Computed values

C4H4TlI3N2 [P-1] was studied in r2SCAN+D3(BJ) (remark: doubtful), where its hole conductivity effective mass (directional harmonic mean) equals 2.953 m_0.

B19 PtNb (applied [010]–[001] shear of +2.4%) was studied in LAK, where its computed electronic band gap equals 0.0 eV. As measured, unstrained PtNb (phase not stated) has a band gap of 0 eV (a metal, no gap).

Within r2SCAN-L, cubic Be₆CdHgS₈ (beryllium cadmium mercury sulfide) [F4̄3m] is found to have a computed smallest direct gap of 2.772 eV.

Within HSE06+D3, orthorhombic HRhS₂ [Pmn2₁] is found to have a distance from Rh to its farthest first-shell neighbor of 2.370 Å.

rhombohedral SiCl₃ [R3̄] (under 0.5 GPa pressure) was studied in r2SCAN+D3(BJ), where its atomic volume equals 27 Å3/atom.

Within HSE06, trigonal AlGa₅As₄Sb₂ [P3m1] is found to have a computed electronic band gap of 0.4 eV.

Within r2SCAN, orthorhombic MoPtCo intermetallic [Cmmm] is found to have a density of 14.25 g/cc, a ⟨dNN⟩ of 2.596 Å, a unit-cell parameter a of 3.791 Å, a b-axis length of 11.35 Å, a cell parameter along the c axis of 3.792 Å and a mean bond length between the Co site and its 12 nearest neighbours of 2.661 Å.

Within GFN1-xTB (tight binding), a sheet of WS2 (-0.5% biaxial strain in its plane) (remark: without LO-TO splitting) is found to have a highest-frequency Γ mode without LO–TO splitting of 453 cm-1.

Within HSE06, tetragonal Lu₂Sr₃O₅Te [P4/mmm] (at the lattice parameters of Sr₃Sc₂O₅Te) is found to have a ⟨dNN⟩ of 2.358 Å and a mean bond length between the Lu site and its 5 nearest neighbours of 2.086 Å.

Within N12, ZrW2O8 [P-3m1] is found to have a computed electronic band gap of 3.5 eV. In the lab, ZrW2O8 (P213) shows a band gap of 4.0 eV.

Within HSE06, trigonal CsCaBiBr₆ (cesium calcium bismuth bromide) [P3̄1c] is found to have a computed smallest direct gap of 4.627 eV.

trigonal V₂Ag₂MgBaO₈ [P3̄] (under uniaxial strain of -0.8% in the [0001] direction) was studied in HSE06, where its unit-cell parameter a equals 5.531 Å, its cell parameter along the c axis equals 7.205 Å, its density equals 5.284 g/cc, its ⟨dNN⟩ equals 1.904 Å, its shortest Ag nearest-neighbour distance equals 2.366 Å and its distance from Ag to its farthest first-shell neighbor equals 2.419 Å.

Within optPBE-vdW, ThCr2Si2-type BaPd2As2 [I4/mmm] (at 3 GPa) is found to have an atomic volume of 21 Å3/atom.

CaSn2S3 [P-3m1] was studied in SevenNet-0 (machine-learned potential), where its lowest optical-branch frequency at the BZ center (negative for an imaginary mode) equals -67.13 cm-1.

hexagonal PbHf₄C₂Se [P6̄m2] was studied in r2SCAN+SOC, where its computed electronic band gap equals 0.0 eV.

rhombohedral Ge₅Si₈C [R3m] was studied in SevenNet-0 (machine-learned potential), where its E_f equals 0.2 eV/atom.